Al2GaIn3Sb6 (No. 8), Cm order with 67% unlike pairs | DFT-r2SCAN | formation energy from the elements -0.23 eV atom⁻¹
Cu3Pt (No. 129) | rSCAN (remark: doubtful: it includes the strain energy of another functional's geometry) | formation energy from the elements -0.04 eV atom⁻¹ [experiment: Cu3Pt (Pm-3m): formation enthalpy -43.19 kJ/mol (powder, direct synthesis calorimetry)]
AlCo8 (No. 139) | DFT-r2SCAN | net magnetic moment μ 1.50 μ_B/atom
HgCdBeTe3 (No. 8) | DFT (LDA) | calculated smallest direct gap 0.509 eV
NiFe4Mn4 (No. 139) | DFT-r2SCAN | DOS near E_F (about ±0.2 eV) 0.851 states/eV per atom | spin polarization ratio near the Fermi energy 35.29 % | largest atomic spin magnetic moment 2.214 Bohr magnetons
CoMnGe (No. 194) | DFT (LDA) | net magnetic moment μ 0.85 μ_B/atom [experiment: saturation moment per atom 0.92 μB (Ni2In type, approximate)]
A15 RhCr3, +1% biaxial strain in the (001) plane | HISS | mean atomic volume 12.1 Å^3/atom
Sn2InCu4Sb (No. 139) | r²SCAN+rVV10 | DOS near E_F (about ±0.2 eV) 0.428 states/eV per atom